1. full-Heusler Rh$_2$ZrSn: r2SCAN computed VBM–CBM gap 0.00 eV
2. Gd3Rh4As4 [Pmmm], (001) surface: RPBE E$_{ad}$ of H using RPBE -0.12 eV, *CH$_3$ adsorption energy ΔE from RPBE 0.69 eV, RPBE adsorption energy difference ΔE_H − ΔE_CH$_3$ -0.81 eV
3. TlBO$_3$ [#167], (10$\bar{1}$4) surface: HSE06, with the vacuum from r2SCAN+rVV10 HSE06 ionization potential of the most stable surface 7.91 eV, electron affinity χ calculated with HSE06 5.60 eV
4. Nb$_5$AuSb$_2$ [#115], (001) surface: RPBE E$_{ad}$ of N using RPBE -1.30 eV
5. Pd(100) exposed to Cu at a flux of 0.001 ML/s at 370 K: PBE barriers and bonds in kinetic Monte Carlo log₁₀ of the island density N in cm⁻² 12.14, uncovered seed fraction at 1 ML 0.593 %
6. SrCa$_2$Sb$_2$ [#62]: r2SCAN ρ$_{calc}$ 3.98 g/cm^3, formation energy ΔE$_{cp}$ relative to the most competing phases 48 meV atom⁻¹, E$_{coh}$ per atom 3.42 eV per atom
7. CaSc$_3$Ge$_4$ [#6]: the learned potential PET-MAD, at its own relaxed structure and not DFT's equilibrium volume predicted by a machine-learned interatomic potential 20.27 Å3/atom, MLIP formation energy (MLIP-relaxed structures) -0.809 eV per atom, MLIP energy above competing phases (MLIP-relaxed structures) 58 meV atom⁻¹
8. HfO2: polar orthorhombic HfO2 with 1 Sr and 2 H added, and 1 Hf and 1 O removed, in charge state +1, structure bf0c77: our DFT code (PBEsol) E$_{rel}$ (start = 0) -1.26 eV
9. Lu5Ni2Sb [I4/mcm]: r2SCAN formation energy from the elements -0.56 eV per atom
10. gold on a film of 2 MgS atomic layers on (110)-oriented InP: PBEsol midgap state density (log10) 13.30 per eV and cm², ideal work of separation 1.21 J/m^2, FLP factor S 0.48
11. half-Heusler ZrIrSb: an optimally tuned hybrid with spin-orbit coupling computed VBM–CBM gap 1.75 eV [experiment: optical gap = 1.9 eV (diffuse reflectance)]
12. NV⁻ center in diamond with two Si atoms at cap sites: our DFT code (r2SCAN) ZPL energy 1.700 eV, Huang-Rhys factor S 2.49, z component of the Stark dipole 1.80 D
13. Mg$_3$Cu$_5$As$_4$ [#99]: PBE net magnetic moment μ 0.00 Bohr magnetons per atom
14. YSb$_2$O$_4$Cl [#123]: r2SCAN formation energy from the elements -2.20 eV per atom
15. ZrO2: monoclinic ZrO2 with 1 C and 2 Si added, and 2 Zr removed, structure bc2750: r2SCAN E$_{rel}$ (start = 0) -1.46 eV
16. Si:B (N_B = 10^17.1 cm⁻³, T$_{growth}$ = 475 °C): VASP (PBEsol with hybrid band edges) decimal logarithm of the hole number density per cubic centimetre 17.08, thermal ionisation energy of the acceptor 0.0274 eV, supersaturation Δμ -0.168 eV